Computed values

Crystal, Symmetry, Case, measured, Functional, Result
w-boron nitride, "P63mc, No. 186", under uniaxial strain of -1.5% in the [11-20] direction, unstrained BN (F-43m): volume = 5.91 Å³/atom (diffraction), PET-OMat-S (machine-learned potential), mean atomic volume 5.9 Å^3/atom
La2InGa3Al4, "Amm2, No. 38", +1.6% axial strain along [001] at fixed cross-section, -, r2SCAN meta-GGA, lowest optical phonon frequency at Γ (imaginary shown as negative) 73.06 1/cm
β-tellurium(VI) oxide, -, under uniaxial strain of +1.5% in the [0001] direction, -, r2SCAN meta-GGA, "lowest optical phonon frequency at Γ (imaginary shown as negative) 225.0 1/cm; direction-averaged lattice contribution to the thermal conductivity at room temperature 59.22 W/mK; κL perpendicular to c at room temperature 49.78 W/mK; c-axis lattice thermal conductivity at room temperature 78.09 W/mK; κl,avg (300 K, no isotope scattering) 61.50 W/mK"
greenockite (cadmium(II) sulfide), -, [0001]–[1-100] shear strain: +2.25%, "unstrained CdS (greenockite, P63mc): band gap = 2.4 eV", HLE16, calculated smallest direct gap 2.603 eV
RbKMgH4, I4mm, at 15 GPa, -, PBEsol+D4, mean atomic volume 11.4 Å^3/atom
MgGaInSe2Te2, "C2, No. 5", -, -, DFT-LDA, E_f -0.58 eV atom⁻¹
CsZnSb, "P-6m2, No. 187", -, -, HSE06 hybrid DFT, calculated electronic band gap 1.03 eV
Ti4AuC2S, "P-6m2, No. 187", -, -, r2SCAN+D3(BJ), mean density of states in a window of roughly ±0.2 eV centred on EF 0.590 states/eV per atom